[PET-OMat-S (machine-learned potential)] hcp Zn (P63/mmc, No. 194), uniaxial [0001] strain of +1% (remark: doubtful: it relaxed to a cell whose proportions differ from the given one's by over 8%; without LO-TO splitting): top zone-centre optical mode = 163 cm-1; vs experiment: unstrained Zn (hcp, P63/mmc): highest zone-centre phonon 4.57 THz (80 K, Γ3+ mode)
[PET-MAD-S 1.6 (machine-learned potential)] Tl2CdGeTe4 (I-42m, No. 121), uniaxial [001] strain of -2% (remark: without LO-TO splitting): top zone-centre optical mode = 218 cm-1
[optB86b-vdW] tetragonal PbO (remark: without LO-TO splitting): top zone-centre optical mode = 398 cm-1
[PBEsol] ordered Sn0.25Si0.75O2 (P2/m, No. 10), +1.5% strain along [001], no Poisson relaxation (remark: without LO-TO splitting): top zone-centre optical mode = 897 cm-1
[Stillinger-Weber (force field)] MoW2S6, sheet (remark: without LO-TO splitting): top zone-centre optical mode = 495 cm-1
[PET-OMAD-S (machine-learned potential)] Mg2AgPt (Fm-3m, No. 225), P = 8 GPa (remark: without LO-TO splitting): top zone-centre optical mode = 319 cm-1
[rev-vdW-DF2] BN (P-6m2, No. 187) (remark: without LO-TO splitting): top zone-centre optical mode = 1345 cm-1; vs experiment: BN (hexagonal, AA' stacking, P63/mmc): highest zone-centre phonon 1366 cm⁻¹ (Raman spectroscopy)
[MACE-MPA-0 (machine-learned potential)] ordered ZnS0.5Se0.25Te0.25 (P3m1, No. 156) (remark: without LO-TO splitting): top zone-centre optical mode = 303 cm-1
[PBEsol] ZnGeN2 (R-3m, No. 166), +1% (10-10) biaxial strain (remark: without LO-TO splitting): top zone-centre optical mode = 615 cm-1; vs experiment: unstrained ZnGeN2 (Pna21): highest zone-centre phonon 785.9 cm⁻¹ (single crystal, polarized micro-Raman)
[PBEsol] Na3As-type Na3Sb (remark: without LO-TO splitting): top zone-centre optical mode = 204 cm-1
[SevenNet-l3i5 (machine-learned potential)] Cu4NH (P-43m, No. 215), constrained to the Cu4NF lattice (remark: without LO-TO splitting): top zone-centre optical mode = 769 cm-1
[PBEsol] ordered Ga0.5Al0.5As0.5Sb0.5 (R3m, No. 160), +2% (10-10) biaxial strain (remark: without LO-TO splitting): top zone-centre optical mode = 318 cm-1
[SevenNet-l3i5 (machine-learned potential)] B2 ScRu (remark: without LO-TO splitting): top zone-centre optical mode = 174 cm-1
[PBE] A-La2O3 (remark: without LO-TO splitting): top zone-centre optical mode = 433 cm-1; vs experiment: highest zone-centre phonon 408 cm⁻¹ (single crystal, Raman spectroscopy)
[LDA] ScPbPBr2 (P-6m2), at 3 GPa (remark: without LO-TO splitting): top zone-centre optical mode = 443 cm-1
[PET-OMAD-S+D3(BJ) (machine-learned potential)] Al2SeS (P-6m2) (remark: without LO-TO splitting): top zone-centre optical mode = 469 cm-1
[MACE-MPA-0 (machine-learned potential)] TiAl3O6 (R3) (remark: without LO-TO splitting): top zone-centre optical mode = 688 cm-1
[PBEsol] C (Fd-3m) (remark: without LO-TO splitting): top zone-centre optical mode = 1306 cm-1; vs experiment: highest zone-centre phonon 1332 cm⁻¹ (diamond, single crystal, T2g, Raman)
[PET-MAD-S 1.6 (machine-learned potential)] W2MoO9 (Cmmm, No. 65) (remark: without LO-TO splitting): top zone-centre optical mode = 928 cm-1
[optB88-vdW] 1T-HfSe2 (P-3m1, No. 164) (remark: without LO-TO splitting): top zone-centre optical mode = 220 cm-1
[MACE-MPA-0 (machine-learned potential)] Sr2SnZrS2O4 (I4/m, No. 87) (remark: without LO-TO splitting): top zone-centre optical mode = 555 cm-1
[PBEsol] ordered Mg0.5Zn0.5O (R-3m, No. 166), -4.5% (0001) biaxial strain (remark: without LO-TO splitting): top zone-centre optical mode = 579 cm-1
[PBE] ScCu2InO4 (P-3m1) (remark: without LO-TO splitting): top zone-centre optical mode = 699 cm-1
[rigid-ion Morse (force field)] Mg2ZrO4 (Fd-3m, No. 227) (remark: without LO-TO splitting): top zone-centre optical mode = 907 cm-1